DFT results

Task: estimate the HISS+SOC result for monoclinic Cd2HfZrN4 in P2/m (with the lattice vectors of Mg2HfZrN4).
Answer: theoretical bandgap 3.39 eV

Task: estimate the HSE06 result for monoclinic ScAg5 in C2/m (+1% (010) biaxial strain).
Answer: theoretical bandgap 0.00 eV

Q: What does PBEsol+D3(BJ) give for monoclinic C8H8BrNTe2 in P2_1?
A: The theoretical bandgap is 0.00 eV.

Task: estimate the revM06 result for chalcopyrite CdSiAs2 in I-42d (-2.25% biaxial strain in the (100) plane, other dimensions held).
Answer: theoretical bandgap 2.88 eV
As measured, unstrained CdSiAs2 (chalcopyrite, I-42d) has a band gap of 1.55 eV (298 K, direct).

Q: What does HSE06 give for HgFeRh4Al2 in P4/mmm?
A: The theoretical bandgap is 0.00 eV.

Task: estimate the LDA result for Sr2Ir2Al7Cd in P2/m.
Answer: theoretical bandgap 0.00 eV

Task: estimate the PBEsol result for trigonal MgGeTeO6 in P312 (with the lattice vectors of CdGeTeO6).
Answer: theoretical bandgap 2.21 eV

Q: What does WC give for α-tungstic oxide in P4/ncc (uniaxial strain ε = -1.5% along [001]) (remark: doubtful: the cell's symmetry or starting geometry may have kept it from a lower structure)?
A: The theoretical bandgap is 0.41 eV.
As measured, unstrained WO3 (P21/c) has a band gap of 2.8 eV (approximate).

Q: What does HSE06+D3 give for rhombohedral CuAg2PCl6 in R3?
A: The theoretical bandgap is 3.02 eV.

Task: estimate the HSE06 result for rhombohedral SiGe4 in R-3m.
Answer: theoretical bandgap 0.98 eV
When Ge0.8Si0.2 (diamond, random alloy, Fd-3m) is measured, the band gap is 0.85 eV (300 K).

Task: estimate the HSE06+D3 result for InGa7Te2Se6 in P3m1 (+0.8% biaxial strain in the (0001) plane).
Answer: theoretical bandgap 0.84 eV

Task: estimate the SCAN+rVV10 result for HfCo2Ga in P4/mmm.
Answer: theoretical bandgap 0.00 eV

Q: What does LDA give for trigonal Pb2Mg2SSe3 in P3m1 (with the lattice vectors of Pb2Cd2SSe3)?
A: The theoretical bandgap is 1.10 eV.

Task: estimate the rMS-RPBEl result for Sc3Pd2In4 in P-6.
Answer: theoretical bandgap 0.00 eV

Q: What does HISS give for rhombohedral Ag3Mn3VS8 in R-3m (-0.75% (0001) biaxial strain)?
A: The theoretical bandgap is 0.00 eV.

Q: What does HSE06+D3 give for HfTiS3Se in Cm (+5.4% shear strain between [001] and [010])?
A: The theoretical bandgap is 0.77 eV.